Calculated properties

Task: estimate the PBEsol result for Co on the Ni site (12-fold site) in monoclinic Ni₂Cu₃Al₅ in Cm (25% Co-doped).
Answer: lattice constant a 11.78 Å, lattice constant b 3.987 Å, lattice constant c 6.663 Å, mean distance from the doped site to its 12 nearest neighbours 2.556 Å and change in volume per atom -0.158 %

Q: What does PBEsol give for a slab model of the (001) surface of copper (approximately 7 Å thick)?
A: The lattice constant a is 2.530 Å, the mean distance to the nearest neighbour is 2.492 Å and the height between the outermost atoms is 5.269 Å.

Q: What does r2SCAN give for rhombohedral Sn₄S₅Se₃ in R3m?
A: The lattice constant a is 7.494 Å, the lattice constant c is 18.53 Å, the density is 4.821 g/cm³, the mean distance to the nearest neighbour is 2.614 Å and the mean distance from Se to its 3 nearest neighbours is 2.706 Å.

Task: estimate the PBE result for trigonal calcium magnesium nitride in P-3m1.
Answer: lattice constant a 3.555 Å, lattice constant c 6.117 Å, density 2.894 g/cm³, mean distance to the nearest neighbour 2.228 Å and mean distance from N to its 4 nearest neighbours 2.172 Å
As measured, CaMg2N2 (P-3m1) has a = 3.54, c = 6.091 Å.

Task: estimate the PBEsol result for tetragonal chromium mononitride in I4/mmm.
Answer: lattice constant a 2.884 Å and lattice constant c 4.063 Å

Task: estimate the PBEsol result for Cu substituting for Zn in Cs3ZnBr5 in I4/mcm (1 in 4).
Answer: lattice constant a 9.517 Å, lattice constant c 15.02 Å, mean distance from the doped site to its 4 nearest neighbours 2.372 Å and change in volume per atom -0.300 %

Task: estimate the r2SCAN result for trigonal InGa₄AlP₆ in P3m1.
Answer: lattice constant a 3.891 Å and lattice constant c 19.31 Å

Task: estimate the PBE+D3(BJ) result for Ga2SeS in P3m1.
Answer: lattice constant a 3.695 Å and lattice constant c 31.26 Å

Task: estimate the r2SCAN result for C substituting for N (next to 1 Ti and 5 Zr) in Zr2Ti3N5 in I4/mmm (10% C).
Answer: lattice constant a 3.133 Å, lattice constant c 21.95 Å, mean distance from the doped site to its 6 nearest neighbours 2.235 Å and change in volume per atom 0.861 %

Q: What does PBEsol give for monoclinic MgCdZnO₃ in Cm (+1% biaxial strain in the (11-20) plane)?
A: The lattice constant a is 5.421 Å, the lattice constant b is 3.072 Å and the lattice constant c is 7.781 Å.

Task: estimate the r2SCAN result for Hf substituting for Y in YInGa2N4 in I-4 (1 in 4).
Answer: lattice constant a 4.865 Å, lattice constant c 9.381 Å, mean distance from the doped site to its 4 nearest neighbours 2.078 Å and change in volume per atom -0.218 %

Q: What does PBEsol give for Mg on the In site in monoclinic InAl₃PAs₃ in Cm (on 1 of 4 sublattice sites)?
A: The lattice constant a is 8.095 Å, the lattice constant b is 8.045 Å, the lattice constant c is 7.005 Å, the mean distance from the doped site to its 4 nearest neighbours is 2.565 Å and the change in volume per atom is -0.299 %.

Q: What does PBEsol give for TiSiC2 in P63mc?
A: The lattice constant a is 3.169 Å, the lattice constant c is 10.64 Å, the density is 3.589 g/cm³, the mean distance to the nearest neighbour is 1.928 Å and the shortest distance between two atoms is 1.902 Å.

Task: estimate the r2SCAN result for a slab model of the (001) surface of aluminum nitride (approximately 8 Å thick).
Answer: lattice constant a 2.852 Å, mean distance to the nearest neighbour 2.006 Å and height between the outermost atoms 6.142 Å

Q: What does PBEsol give for tetragonal ditantalum silicide in I4/mcm?
A: The lattice constant a is 6.143 Å and the lattice constant c is 5.044 Å.
In experiments on it, a = 6.157 Å (tetragonal).

Task: estimate the r2SCAN result for Si on the P site in rhombohedral Na₄HgP₂ in R-3m (on 1 of 8 sublattice sites).
Answer: lattice constant a 4.992 Å, lattice constant c 25.73 Å, mean distance from the doped site to its nearest neighbour 2.419 Å and change in volume per atom 1.320 %